Calculated properties

At the GGA-PBE level, GeSc2SeTe3 (010) [Imm2] (8.8 Å thin film) shows a surface energy σ of 0.3 J m-2. At the GGA-PBE level, tin-site bismuth (Bi_Sn) in SnGa [I-4m2] (sublattice concentration 1/16) shows a ΔE_sub of 0.0 eV. At the LAK level, oxygen-site chlorine (Cl_O) in ruthenium dioxide [P42/mnm] (sublattice concentration 1/16) (remark: doubtful: it includes the strain energy of another functional's geometry) shows a ΔE_sub of 2.4 eV. At the PW91 level, diamond cubic silicon (001) (H-passivated thin film, t = 5.4 Å) shows a conduction band minimum below the vacuum level of 3.4 eV. According to LAK, neutral germanium on the silicon site (Ge_Si) (next to 3 Ge, 2 Si and 5 W) in W2GeSi3 [Amm2] (36 atoms per supercell) has a N(E) within ~0.4 eV of EF of 0.119 states/eV per atom. According to LDA, Bi4Se2S3Te [Cm] has a computed band gap Eg of 0.4 eV. According to GGA-PBEsol, cobalt-site zinc (Zn_Co) in cobalt blue (CoAl2O4) (sublattice concentration 1/4) has a ΔE_sub of -2.1 eV. At the GGA-PBEsol level, GaTlZnO4 [R3m] shows a lattice parameter a of 3.385 Å and a length of lattice vector c of 25.97 Å. According to GGA-PBE, a neutral vacancy on the aluminum sublattice (V_Al) (site 1 of 2) in Al2Ga3InN6 [P3m1] (36-atom cell, chemical potentials of the pure elements) has a formation energy E_f of 8.3 eV. According to GGA-PBEsol, PtAl2Th [Cmcm] has a N(E) within ~0.4 eV of EF of 0.617 states/eV per atom, a Hill-averaged shear modulus GH of 43.08 GPa, an isotropic Young's modulus in the Voigt–Reuss–Hill (VRH) scheme of 115.2 GPa, a highest Gamma-point phonon wavenumber of the calculated cell of 348.7 1/cm, a Poisson's ratio from the Hill-averaged bulk and shear moduli of 0.337 and a longitudinal wave velocity of the polycrystalline aggregate of 4.168 km/s. At the GGA-PBE level, alpha-quartz beryllium fluoride (0001) (10.6 Å thin film) shows an ionisation energy of 9.6 eV. Experiment gives CdCl2 (R-3m) a band gap of 6.4 eV (single crystal, near-normal-incidence reflectance). According to r2SCAN+D3(BJ), CdCl2 [R-3m] has a computed Eg (direct) of 4.316 eV. At the PBEsol+D3(BJ) level, a 2D sheet of indium monotelluride [R3m] (thickness of 3 layers) (remark: doubtful) shows an ionisation energy of 4.8 eV. According to GGA-PBEsol, the (11-20) surface of CdHgZnS3 [P3m1] (8.0 Å film) has an ionisation energy of 5.9 eV. At the GGA-PBE level, a neutral vacancy on the titanium sublattice (V_Ti) (site 2 of 2) in NbTi2HfN4 [Pmm2] (32 atoms per supercell) shows a N(E) within ~0.4 eV of EF of 0.344 states/eV per atom. At the GGA-PBE level, molybdenum-site niobium (Nb_Mo) in MoTaS4 [P-6m2] (doped at 1 in 4, biaxially strained by -1.2% in the (0001) plane) (remark: doubtful) shows a N(E) within ~0.4 eV of EF of 0.456 states/eV per atom. At the MACE-MPA-0 (machine-learned potential) level, SnMg4Si [P4/mmm] shows a mean atomic volume of 24 Å^3/atom. When Fe2As (P4/nmm) is measured, the volume is 13.10 Å³/atom (diffraction). At the GGA-PBE level, tetragonal diiron arsenide shows a mean atomic volume of 13 Å^3/atom. At the GGA-PBEsol level, SnCSi (11-20) [P3m1] (3.6 Å thin film) shows a computed Eg (direct) of 1.239 eV. According to GGA-PBE, Zn8Cd8SbSe11Te4 [Fmm2] (remark: doubtful) has a largest single-site spin moment (m_max) of 0.021 μ_B. According to GGA-PBEsol, a neutral vacancy on the oxygen sublattice (V_O) (next to 3 Al and 1 Cu) in Al4CuMgO8 [F-43m] (28 atoms per supercell) has a largest single-site spin moment (m_max) of 0.000 μ_B. According to PBE+D3(BJ), a 2D sheet of GaCuI4 [C2/m] (1 monolayer) has an average nearest-neighbor distance of 2.802 Å, a thickness excluding van der Waals radii of 3.405 Å, a lattice parameter a of 3.995 Å and a unit cell dimension b of 6.901 Å. Experiment gives undoped AlN (2H, P63mc) a band gap of 6.2 eV (direct). According to GGA-PBE, aluminum-site germanium (Ge_Al) in layered hexagonal aluminum nitride (sublattice concentration 1/16) has a computed widest DOS gap near the Fermi level EF of 1.957 eV and a computed HOMO-LUMO energy gap ΔEHL of 0.000 eV. At the PBE0@PBE level, a (110) slab of cubic diamond (carbon) (H-passivated thin film, t = 5.1 Å) shows a conduction band minimum below the vacuum level of 0.6 eV.